Simulation summary

At the r²SCAN+D3(BJ)-ATM level, TaSr2RbO5 (space group Immm) (remark: doubtful: it includes the strain energy of another functional's geometry) shows a formation energy of -3.0 eV per atom.
At the PET-OMat-S (machine-learned potential) level, Ca2AuN (space group R-3m) shows a mean atomic volume of 21 Å³/atom. When Ca2AuN (Cmcm) is measured, the volume is 19.89 Å³/atom (diffraction).
According to MACE-MPA-0 (machine-learned potential), LaNa2O6I (space group R-3) (-1% biaxial strain in the (11-20) plane) has a mean atomic volume of 14 Å³/atom.
According to r²SCAN+SOC, ordered Sn0.5Ge0.4Si0.1 (space group Imm2) has a density of electronic states g(E) within roughly 0.2 eV on either side of the Fermi level of 0.049 states/eV per atom.